DFT results

[rev-vdW-DF2] trigonal lithium titanium bromide (Li2TiBr6) (P-31m): K_0 = 17 GPa
[r²SCAN+D3(BJ)] CdI2-type silicon disulfide (P-3m1), external pressure of 8 GPa: average volume per atom = 15.8 Å³ per atom [lab value: SiS2 (I-42d) at ambient pressure: volume = 21.34 Å³/atom (diffraction)]
[MGGAC] triclinic C20H17N3O3 (P1) (remark: doubtful): electron band mass = 4.99 m0
[PBEsol+SOC] Cr2HfZr2S8 (C2/m): magnetic moment per atom = 0.45 μB per atom
[SevenNet-0 (machine-learned potential)] orthorhombic platinum copper fluoride (PtCuF4) (Immm): average volume per atom = 14.0 Å³ per atom
[PBEsol] Ba2ErNbO6 (Fm-3m): magnetic moment per atom = 0.30 μB per atom
[TASK] rhombohedral Al2B3P4As (R3m), -1% biaxial strain parallel to (0001): calculated lowest direct band-gap energy E_dir = 2.138 eV
[r2SCAN] cubic iron monosilicide (Pm-3m), ε_biax = +1.5% in the (111) plane, all other strains zero (remark: doubtful: the k-mesh, or the interpolation on it, may be too coarse): average DOS within approximately ±0.2 eV of the Fermi level = 0.258 states/eV per atom, average band velocity magnitude at E_F = 1.564 10⁵ m/s